Calculations on monoclinic Pb4Sn4Se2TeS5 (Pm) with DFT (LDA) (remark: doubtful: it includes the strain energy of another functional's geometry) yield a formation energy per atom of -0.50 eV/atom.
Calculations on cubic Ba2NiSbO6 (Fm-3m) with DFT-PBEsol yield a formation energy per atom of -1.98 eV/atom.
With AM05, we obtain for Zr3Pd4As4 (I-42m) (remark: doubtful: it includes the strain energy of another functional's geometry) a formation energy per atom of -0.71 eV/atom.
Calculations on orthorhombic Cs4Mg2Pb2As3P (Fmm2) with DFT (r2SCAN) yield a formation energy per atom of -0.50 eV/atom.
Calculations on tetragonal Cd2HgS2Te (I-4m2) with DFT (LDA) (remark: doubtful: it includes the strain energy of another functional's geometry) yield a formation energy per atom of -0.38 eV/atom.
With AM05, we obtain for LaAu2In (P63/mmc) (remark: doubtful: it includes the strain energy of another functional's geometry) a formation energy per atom of -0.66 eV/atom.
Calculations on rhombohedral Cd2Hg3S2Te3 (R3m) with DFT (LDA) (remark: doubtful: it includes the strain energy of another functional's geometry) yield a formation energy per atom of -0.27 eV/atom.
Calculations on Zr2O2TeS (Imma) with MACE-MPA-0+D3(BJ) (machine-learned potential) yield a formation energy per atom of -2.40 eV/atom.
Calculations on tetragonal Sr5O4 (I4/m) with r2SCAN+D3(BJ)-ATM yield a formation energy per atom of -2.61 eV/atom.
With DFT (r2SCAN), we obtain for monoclinic PtSSe (C2/m) (remark: doubtful: it includes the strain energy of another functional's geometry) a formation energy per atom of -0.45 eV/atom.
With DFT (LDA), we obtain for a sheet of PbMn2Br6 (C2/m) (1 layer) a formation energy per atom of -1.05 eV/atom.
With r2SCAN+D3(BJ), we obtain for monoclinic Sr2ZnAl3 (Cm) a formation energy per atom of -0.29 eV/atom.
With DFT (r2SCAN), we obtain for orthorhombic Ti3Cu4Si4 (Immm) a formation energy per atom of -0.45 eV/atom.
With DFT (r2SCAN), we obtain for orthorhombic SrCa2ZnO4 (Cmcm) a formation energy per atom of -2.73 eV/atom.
With DFT (r2SCAN), we obtain for Pb4CdSeSTe3 (Cm) a formation energy per atom of -0.53 eV/atom.
Calculations on tetragonal Zr4NiCu (P4/mcc) with PET-OMat-S (machine-learned potential) yield a formation energy per atom of -0.23 eV/atom.
In the lab, YTaO4 (M' monoclinic, P2/c) shows a formation enthalpy of -2067 kJ/mol (powder, 298 K, oxide melt solution calorimetry with literature oxide enthalpies). With DFT-PBEsol, we obtain for tetragonal YTaO4 (I4_1md) a formation energy per atom of -3.25 eV/atom.
With DFT (r2SCAN), we obtain for rhombohedral W2Co3Ni3 (R32) a formation energy per atom of 0.11 eV/atom.
With MS-PBEl, we obtain for cubic Nb3Al2C (P4_132) a formation energy per atom of -0.51 eV/atom.
Calculations on trigonal Al6AsN5 (P31m) with PET-OMAD-S (machine-learned potential) yield a formation energy per atom of -1.16 eV/atom.
Calculations on monoclinic Sc2Zr2O7 (C2/m) with optB88-vdW yield a formation energy per atom of -3.69 eV/atom.
Calculations on orthorhombic Rh2Ni (Pmmn) with DFT-PBEsol yield a formation energy per atom of 0.05 eV/atom.
Calculations on trigonal Fr2KI3 (P-3m1) with TPSS (remark: doubtful: it includes the strain energy of another functional's geometry) yield a formation energy per atom of -1.61 eV/atom.
With DFT (r2SCAN), we obtain for monoclinic Hf3Zr5C4S2O2 (Pm) a formation energy per atom of -1.74 eV/atom.
Calculations on cubic PoSe3 (Im-3m) with RPA@r2SCAN yield a formation energy per atom of 0.20 eV/atom.
With PET-OMat-S (machine-learned potential), we obtain for tetragonal BaAuZnGa2 (I-4m2) a formation energy per atom of -0.44 eV/atom.
With TM, we obtain for monoclinic Co2Pt3Mn4 (C2/m) (remark: doubtful: it includes the strain energy of another functional's geometry) a formation energy per atom of -0.08 eV/atom.
With r2SCAN+SOC, we obtain for monoclinic RbTl2ClBr2 (Cm) (remark: doubtful: it includes the strain energy of another functional's geometry) a formation energy per atom of -1.38 eV/atom.
With DFT-PBEsol, we obtain for tetragonal CeCoGeH (P4/nmm) a formation energy per atom of -0.65 eV/atom.
Calculations on B19 VPt (Pmma) with r2SCAN+SOC (remark: doubtful: it includes the strain energy of another functional's geometry) yield a formation energy per atom of -0.60 eV/atom.
With hybrid DFT (HSE06), we obtain for orthorhombic HfTa3Si2 (Fmm2) (remark: doubtful: it includes the strain energy of another functional's geometry) a formation energy per atom of -0.69 eV/atom.
With vdW-DF2, we obtain for NbS3-I (P-1) (remark: doubtful: it includes the strain energy of another functional's geometry) a formation energy per atom of -0.92 eV/atom.